Simulation summary

When NaSbN$_{2}$ (space group R$\bar{3}$m, #166) is calculated with DFT (LDA), the V/N is 12.5 Å3/atom.

We ran optB86b-vdW on B2 CoAl (space group Pm-3m) (+2% uniaxial strain along [001]) and found that its V/N is 11.5 Å3/atom.

When NiCuAl$_{3}$ (space group P3m1, #156) is calculated with DFT-PBEsol, the V/N is 13.9 Å3/atom.

Experiment gives unstrained GaN (P63mc) a volume of 11.52 Å³/atom (diffraction). When wurtzite GaN (space group P63mc) (-1.5% biaxial strain in the (0001) plane) is calculated with Stillinger-Weber (force field), the V/N is 11.3 Å3/atom.

In the lab, Be (P63/mmc) shows a volume of 8.11 Å³/atom (diffraction). We ran DFT-PBEsol on Be (space group P6$_{3}$/mmc, #194) and found that its V/N is 7.8 Å3/atom.

As measured, Au (Fm-3m) has a volume of 16.96 Å³/atom (diffraction). We ran DFT-PBE on Au and found that its V/N is 17.9 Å3/atom.

When ordered Ta$_{0.5}$Nb$_{0.5}$C (space group P$\bar{6}$m2, #187) is calculated with DFT-PBEsol, the V/N is 11.3 Å3/atom.

Measurements on RuAl (Pm-3m) find a volume of 13.39 Å³/atom (diffraction). We ran DFT-PBEsol on RuAl (space group P63/mmc) and found that its V/N is 13.8 Å3/atom.

When HfNiGe (space group F$\bar{4}$3m, #216) is calculated with DFT-PBEsol, the V/N is 16.1 Å3/atom.

We ran DFT-PBEsol on cubic Laves phase LuAl$_{2}$ and found that its V/N is 18.8 Å3/atom.

In the lab, unstrained BN (F-43m) shows a volume of 5.91 Å³/atom (diffraction). When zinc-blende BN (+2% biaxial strain in the (111) plane) is calculated with DFT-PBEsol, the V/N is 6.1 Å3/atom.

In the lab, unstrained InP (F-43m) shows a volume of 25.03 Å³/atom (diffraction). When InP (-1% uniaxial strain along [111]) is calculated with GFN1-xTB (tight binding), the V/N is 26.5 Å3/atom.

We ran DFT-PBEsol on NbRhCo$_{2}$ (space group P4/mmm, #123) and found that its V/N is 12.5 Å3/atom.

Experiment gives unstrained GaAs (F-43m) a volume of 22.59 Å³/atom (diffraction). When GaAs (-2.4% uniaxial strain along [110]) is calculated with bond-order (force field), the V/N is 22.5 Å3/atom.

When anti-CdI2-type Ti$_{2}$O is calculated with CHGNet 0.3.0 (machine-learned potential), the V/N is 12.5 Å3/atom.

When ordered Ca$_{0.25}$Ba$_{0.75}$ (space group Pm$\bar{3}$m, #221) is calculated with DFT (LDA), the V/N is 49.3 Å3/atom.

We ran PET-OMat-S (machine-learned potential) on Mg$_{2}$ZnO$_{3}$ (space group I4/mmm, #139) (+1.5% biaxial strain in the (001) plane) and found that its V/N is 10.0 Å3/atom.

Measurements on TiSi2 (Fddd) find a volume of 14.14 Å³/atom (diffraction). We ran DFT-r2SCAN on C54 TiSi2 (space group Fddd) and found that its V/N is 14.0 Å3/atom.

When RuAl$_{6}$ (space group R$\bar{3}$, #148) is calculated with DFT (LDA), the V/N is 14.6 Å3/atom.

We ran optB88-vdW on InBN2 (space group P-4m2) and found that its V/N is 10.3 Å3/atom.

When Zr$_{3}$Si (space group Pm$\bar{3}$m, #221) is calculated with DFT-r2SCAN, the V/N is 19.9 Å3/atom.

We ran DFT-PBE on Ag$_{3}$Pd (space group Pm$\bar{3}$m, #221) and found that its V/N is 17.1 Å3/atom.

When BaZnSbF (P4/nmm) is measured, the volume is 24.08 Å³/atom (293 K, diffraction). We ran DFT-PBEsol on BaZnSbF (space group P4/nmm) and found that its V/N is 23.3 Å3/atom.

When Zr2Ir (space group I4/mcm) is calculated with DFT-PBEsol, the V/N is 19.7 Å3/atom.